Simulation summary

At the PBEsol level, MnCoF₆ [R3̄] shows a largest spin moment on one atom of 2.883 μB. According to AM05, Cr2AgSe4 [Fd-3m] (spins up-up-down-down) has a largest spin moment on one atom of 2.749 μB and an energy relative to the parallel start of 119.5 meV per Cr atom. At the OFR2 level, GaCoRuZr [P4/nmm] (remark: doubtful) shows a largest spin moment on one atom of 0.439 μB. According to HSE06, IrMnO₄ [P2/m] (+2% biaxial strain in (100), no Poisson relaxation) (remark: doubtful) has a largest spin moment on one atom of 3.303 μB. In the lab, MnGa2Se4 (I-4) shows an ordered moment of 4.8 μB (for Mn, neutron powder diffraction at 4.2 and 3 K). At the PBEsol level, defect chalcopyrite manganese gallium selenide (up-up-down-down antiferromagnetic order) shows a largest spin moment on one atom of 4.154 μB and an energy relative to the parallel start of -7.258 meV per Mn atom. According to HSE06, KFe₂Se₂ [I4/mmm] has a largest spin moment on one atom of 3.239 μB. At the HSE06 level, GaMnMo₄Se₈ [F4̄3m] (-2% (111) biaxial strain) shows a largest spin moment on one atom of 3.565 μB. At the r²SCAN+rVV10 level, FeMn₃Ge₂F₁₂ [C2] (at the lattice parameters of Mn₃FeSn₂F₁₂) shows a largest spin moment on one atom of 4.333 μB. According to AM05, NiCaF₅ [Immm] has a largest spin moment on one atom of 0.458 μB. As measured, unstrained WMn3O6 (Ni3TeO6-type, R3) has an ordered moment of 4.2 μB (for Mn, 5 K, neutron powder diffraction). At the LDA+U+SOC level, WMn₃O₆ [R3̄] (uniaxial [112̄0] strain of -1%) (remark: not the ground state) shows a largest spin moment on one atom of 4.555 μB and a largest orbital moment on one atom, in size of 0.019 μB. At the PBE+U level, V₂CuSrF₁₁ [I4/m] shows a largest spin moment on one atom of 1.310 μB. According to HSE06+D3(BJ), VSn2Se6 [C2/m] has a largest spin moment on one atom of 1.441 μB. According to r2SCAN, AlTi₂BaO₆ [Cm] (uniaxial [001] strain of +2%) has a largest spin moment on one atom of 0.773 μB, an energy relative to the unstrained cell of 4.024 meV/atom and a uniaxial stress, positive in tension of 6.021 GPa. According to PBEsol, AlCo₄Ti₅ [P4/mmm] (-1% (110) biaxial strain) has a largest spin moment on one atom of 0.570 μB and a mean in-plane stress, positive in tension of -2.334 GPa. At the PBE+U level, SrPdFeF6 [P-31c] shows a largest spin moment on one atom of 4.420 μB. According to HSEsol, PdCoSrO₆ [P3̄1m] (uniaxial [0001] strain of +2%) has a largest spin moment on one atom of 1.070 μB.